Simulation summary

Crystal; Space group; Functional; Remark; Theoretical band gap [eV]; lab value
orthorhombic Hf2ON2; #71; HSE06; -; 1.88; -
rock-salt LaSe; -; r2SCAN+rVV10; -; 0.00; band gap = 0 eV (NaCl type, a metal, no gap)
cubic potassium gallium aluminum fluoride KGa2AlF6; #225; HSE06; -; 5.43; -
CuZnPS4; I-4; HSE06; -; 2.74; -
Sr2Ta2O7; Cmc21; HSE06; -; 4.49; Sr2Ta2O7 (Cmcm): band gap = 4.6 eV
tetragonal sodium lithium arsenide NaLi2As; #119; HSE06; -; 1.72; -
monoclinic potassium lithium titanium selenide K2Li2TiSe4; #13; HSE06; -; 3.17; -
cubic cesium hafnium chloride Cs2HfCl6; #225; DD-RSH-CAM with spin-orbit coupling; -; 7.51; optical gap = 5.6 eV (powder, photoluminescence excitation maximum of the intrinsic 375 nm emission)
tetragonal LiCeNS; #129; DD-r2SCANH with spin-orbit coupling; -; 2.29; -
NdAl3(BO3)4; R32; DD-r2SCANH; 4f levels left out; 8.97; -
orthorhombic lanthanum silver oxide LaAgO3; #62; HSE06; -; 1.61; -
KAlTe2; I4/mcm; HSE06; -; 2.48; -
cubic thallium copper iodide Tl3CuI4; #217; HSE06; -; 2.28; -
GeSb2Te4; R3m; HSE06; -; 0.43; -
orthorhombic Sr2P2O7; #62; HSE06; -; 6.99; -
orthorhombic GaSeBr; #29; HSE06+D3; -; 3.54; -
NaTlO2; R-3m; r²SCAN; -; 1.05; -
orthorhombic CsSCN; #62; DD-RSH-CAM with spin-orbit coupling; -; 7.31; -
Sr2Mg2Zn; Immm; r²SCAN; -; 0.00; -
orthorhombic RhAsS; #29; HSE06; -; 1.86; RhAsS (phase not stated): band gap = 1.2 eV
cubic iron ruthenium germanide Fe3Ru4Ge; #229; PBE; -; 0.00; -
NbCuP2; I-42d; HSE06; -; 0.00; -
ScAu2; I4/mmm; r²SCAN; -; 0.00; -
orthorhombic Na6MgCH4I8; #44; HSE06; -; 3.40; -
rhombohedral NaTa(BO3)2; #167; HSE06; -; 5.72; -
rhombohedral PbTeI6; #148; HSE06; -; 1.35; -
rhombohedral potassium beryllium chloride KBeCl3; #155; HSE06; -; 6.66; -
rhombohedral BaBC3N3; #167; HSE06; -; 2.88; -
tetragonal (H3O)ReO4; #76; DD-r2SCANH with spin-orbit coupling; -; 7.46; -
Pb(IO3)F; Pca21; G0W0 with spin-orbit coupling; -; 4.95; -
trigonal BiTeI; #164; rev-vdW-DF2; -; 0.74; BiTeI (P3m1): optical gap = 0.39 eV (295 K, absorption)
rhombohedral beryllium aluminum oxide BeAl2O4; #155; r²SCAN; -; 4.88; BeAl2O4 (chrysoberyl, Pnma): band gap = 9.0 eV (single crystal)